| crystal | symmetry | functional | result | expt. |
|---|---|---|---|---|
| magnesium iron oxide (Mg4FeO5) | P-1 | r2SCAN+U shifted to the HSE06 gap | RI (long-wavelength limit) 1.79; high-frequency dielectric constant ε∞ 3.21; optical constant n at 589 nm 1.82; Δn(λ → ∞) 0.010; Δn at 589 nm 0.012; Abbe number 46 | - |
| Ru5Ir intermetallic | P-62m | r2SCAN | ratio of absorption cross-section to particle volume for a small sphere suspended in water at wavelengths of 400 to 700 nm 5.4 μm²/μm³; ratio of absorption cross-section to particle volume for a small sphere suspended in water at wavelengths of 700 to 1350 nm 3.1 μm²/μm³ | - |
| scandium nickel iridium germanide (Sc2Ni3IrGe4) | P-4m2 | r2SCAN | interband ε2 at 0.5 eV 30; interband ε2 at 0.75 eV 25; interband ε2 at 1 eV 25; interband ε2 at 1.25 eV 26; interband ε2 at 1.5 eV 23; interband ε2 at 2 eV 20 | - |
| potassium lanthanum telluride (KLa5Te8) | I-4 | r2SCAN+rVV10 | formation energy -1.85 eV per atom | - |
| Sc3SeS2 | Immm | r2SCAN | (ρλ)_max (worst transport axis) 19.8 ×10⁻¹⁶ Ω m² | - |
| SbF3 | P4/nmm | HSE06 | calculated smallest valence-to-conduction band separation at the same k-point 4.60 eV; calculated electronic band gap Eg with SOC included 4.22 eV; calculated minimum direct band gap with spin-orbit coupling 4.22 eV | SbF3 (Ama2): optical gap 4.3 eV (UV-vis-NIR absorption edge) |
| La3Ni2In3 intermetallic | P-62m | r2SCAN | ε′(633 nm) -4.2; absorptive part ε2 of the complex permittivity for 633 nm light 18 | - |
| KCaAsS4 | P21/m | r2SCAN+rVV10 shifted to the HSE06 gap | RI (long-wavelength limit) 2.12; high-frequency dielectric constant ε∞ 4.50; optical constant n at 589 nm 2.21; Δn(λ → ∞) 0.070; Δn at 589 nm 0.088; Abbe number 17 | - |
| CaAu4InGa2 intermetallic | R-3m | r2SCAN | interband ε2 at 0.5 eV 72; interband ε2 at 0.75 eV 50; interband ε2 at 1 eV 53; interband ε2 at 1.25 eV 37; interband ε2 at 1.5 eV 32; interband ε2 at 2 eV 20 | - |
| MgRh2Zn3 | P21/m | r2SCAN | stiffness matrix element C44 64.8 GPa; stiffness matrix element C55 22.3 GPa; stiffness matrix element C66 76.4 GPa; stiffness matrix element C15 1.2 GPa; stiffness matrix element C25 15.6 GPa; stiffness matrix element C35 -9.7 GPa | - |
| Ba2P2O7 | Amm2 | r2SCAN | E_above_hull 38 meV per atom; cohesive energy 5.77 eV per atom; volumetric mass density 4.12 g/cm^3 | Ba2P2O7 (orthorhombic, Pnma): density 3.9 g/cm³ (293 K) |
| Hf3CoAl3Si2 | P-62m | r2SCAN | Co spin moment magnitude (with SOC) 0.78 μB; total ms (with SOC) 1.14 μB per formula unit | - |